DFT results

formula  symmetry  case  method  remark  result  measured
Hf₃Si₃As₈  Imm2, no. 44  -  PET-MAD-S 1.6 (machine-learned potential)  -  mean atomic volume 22.3 Å^3/atom  -
zincblende GaAs  F4̄3m, no. 216  ε_biax = +1.5% in the (110) plane  r2SCAN+D3(BJ)  -  elastic strain energy 5.118 meV atom⁻¹; average in-plane stress (σ_xx + σ_yy)/2 (tensile > 0) 2.412 GPa  -
cubic ZrO₂  Fm3̄m, no. 225  -  PBEsol  doubtful  ν_VRH 0.310; isotropic aggregate V_P 7.997 km s⁻¹  Poisson's ratio = 0.31 (cubic, 298 K); ZrO2 (phase not stated): longitudinal speed of sound = 7020 m/s, or 7.02 km/s (ceramic, sample density 5.70 g/cm3)
GaInN₂  R3m, no. 160  -  PBE  -  theoretical density 6.343 g/cm^3; mean nearest-neighbour distance 2.017 Å; lattice parameter a 3.394 Å; c lattice constant 16.73 Å; mean distance between the nitrogen site and the 4 closest atoms 2.085 Å  -
VHfO₄  I4̄m2, no. 119  ε_biax = -1% in the (001) plane  PET-OMat-S (machine-learned potential)  -  mean atomic volume 12.7 Å^3/atom  -
SnTiSr₂O₆  Fm3̄m, no. 225  -  rigid-ion Morse (force field)  -  isotropic aggregate V_P 7.078 km s⁻¹; transverse elastic wave velocity in the polycrystal 4.037 km s⁻¹; θ_D from elastic constants 572.0 K  -
Al₄SbPAs₂  Pm, no. 6  -  PBE  -  mean atomic volume 24.5 Å^3/atom  -
HfTe₂  P3̄m1, no. 164  -  PBE+D3(BJ)  -  average DOS within approximately ±0.2 eV of the Fermi level 0.295 states/eV per atom; mean Fermi velocity ⟨v_F⟩ 5.130 10⁵ m/s  -
AlB₄P₅  Fmm2, no. 42  -  PBE+D3(BJ)  -  formation energy 0.40 eV per atom  -
SnAg₃  Pm3̄m, no. 221  -  PET-MAD-S 1.6 (machine-learned potential)  -  arithmetic mean of the Voigt and Reuss shear moduli 16.75 GPa; Hill-averaged Young's modulus 46.59 GPa; C11 87.37 GPa; C12 63.19 GPa; C44 20.83 GPa  SnAg3 (Pmmn): Young's modulus = 75 GPa (nanoindentation)
GeCP2H5I3  Amm2  -  PBE  -  min. optical phonon freq. at Γ (imag. as negative) -745.2 cm^-1  -
ZrSi3O8  Fmm2  -  PBEsol  -  computed VBM–CBM gap 4.90 eV  -
Cu₂TaZr  Pmma, no. 51  -  PBE  -  DOS at E_F 1.075 states/eV per atom  -
Co₃Fe  Pmmm, no. 47  -  PBEsol  -  largest Fe–ligand distance in the first coordination shell 2.473 Å  -
PtWTa₂Se₈  P3m1, no. 156  -  PBE  -  average DOS within approximately ±0.4 eV of the Fermi level 0.517 states/eV per atom  -
TiSc₂CaO₆  Imm2, no. 44  -  HSE06  -  computed VBM–CBM gap 4.54 eV  -
Ga₄TeSe₃  P3m1, no. 156  +0.5% strain applied along the [0001] axis  PBE+D3(BJ)  -  mean atomic volume 25.8 Å^3/atom  -
C₇Si  P3m1, no. 156  -  r2SCAN  -  θ_D from elastic constants 1755 K  -
KNbS3  R3m  -  PBE  without LO-TO splitting  highest-frequency Γ mode without LO–TO splitting 383 cm^-1  -
LaYAl2O6  P4/mmm  -  PW91  -  electron effective mass 0.54 m0  -
HfGeO₄  I4̄m2, no. 119  -  MACE-MPA-0 (machine-learned potential)  -  mean atomic volume 12.6 Å^3/atom  HfGeO4 (I41/a): volume = 10.34 Å³/atom (diffraction)
berndtite (SnS₂)  P3̄m1, no. 164  -  GW (G0W0 from PBE)  -  computed smallest valence-to-conduction band gap at the same k-point 2.629 eV  smallest direct gap = 2.88 eV (optical measurement)
cotunnite-type BaH₂  -  -1.2% strain applied along the [100] axis  optB88-vdW  -  elastic strain energy 0.339 meV atom⁻¹; tension-positive uniaxial stress -0.492 GPa  -
Al2InGaO6  P-3m1  -  MACE-MPA-0 (machine-learned potential)  -  mean atomic volume 10.5 Å^3/atom  -